First-principles data

With DFT-r2SCAN, we obtain for InN2Y (Pmma) a K_0 of 138 GPa.
Calculations on Mg_i in CdGa4SSb4 (R3m) with the study of a defect (r²SCAN+rVV10, against HSE06's band edges) yield an E_form (mid-gap Fermi level, growth conditions favoring the defect) of 2.68 eV and an interstitial E_f at E_F = E_g/2 (elemental chemical potential) of 0.85 eV.
With r²SCAN+U, we obtain for Ni2GeO4 (Fd-3m) (remark: without LO-TO splitting) a highest phonon wavenumber at q = 0 (without LO–TO splitting) of 755 cm^-1.
With DFT-r2SCAN, we obtain for nine-layer rhombohedral barium ruthenate (remark: the magnetic order is undecided) a net magnetization of 0.13 μB per atom. Measurements on BaRuO3 (3C cubic perovskite, Pm-3m) find a saturation moment per atom of 0.16 μB.
Calculations on BaRh12Si6 (R-3m) with DFT-r2SCAN yield a cell volume per atom of 15.4 Å^3/atom.
Calculations on the (10-1) surface of alpha′-gallium(III) sulfide (Cc) with r²SCAN+rVV10 yield a specific surface energy of 0.64 J/m2.
Calculations on the (110) surface of O10Sn2Ti3 (P-421m) with r²SCAN+rVV10 yield a semi-local DFT ionization potential (IP) of 7.58 eV and an electron affinity (semilocal DFT) of 5.19 eV.
Calculations on NpRu2Zn (P4/mmm) with DFT-r2SCAN yield a D_calc of 13.17 g/cc, a decomposition energy (negative if stable) of -37 meV per atom, a cohesive energy of the solid of 4.89 eV per atom and a DOS at E_F of 0.86 per eV per atom.
Calculations on Ga7MnNd8O24 (P-1) with r²SCAN+U (remark: 4f moments left out; the magnetic order is undecided) yield a max. atomic moment of 3.34 Bohr magnetons, a μ_0M of 0.10 T and a ferromagnetic stabilization energy relative to the lowest competing magnetic order of 0.0 meV per magnetic atom.
With RPBE, we obtain for the (110) surface of AuBiPd2 (Fm-3m) an adsorption energy of CO calculated with the RPBE functional of -0.77 eV, an adsorption energy of COOH calculated with the RPBE functional of 0.01 eV and an E_ads(CO) − E_ads(COOH) (RPBE) of -0.78 eV.
Calculations on AgAlCd2Se4 (I-42m) (element: Se, face: (0 0 1)) with r²SCAN+rVV10 yield an energy to create one selenium vacancy on a crystal facet of 2.02 eV.
With DFT-r2SCAN, we obtain for AuHfRh2 (P4/mmm) a D_calc of 15.29 g/cc, a decomposition energy (negative if stable) of -28 meV per atom, a cohesive energy of the solid of 5.92 eV per atom and a DOS at E_F of 0.67 per eV per atom.
Calculations on ThCr2Si2-type Ir2Si2Y with r²SCAN with the RPA's correction yield a RPA-corrected average energy of a set of vacancies of 2.11 eV.
With DFT-r2SCAN, we obtain for HfPTi (Pnma) a formation energy of -1.21 eV per atom.
With DFT-r2SCAN, we obtain for the (301) surface of Ge2Hf2Zr (P4/mbm) a specific surface energy of 2.03 J/m2.
With r²SCAN+rVV10, we obtain for the (21-30) surface of RaSe3Ta (P63/mmc) a specific surface energy of 0.49 J/m2.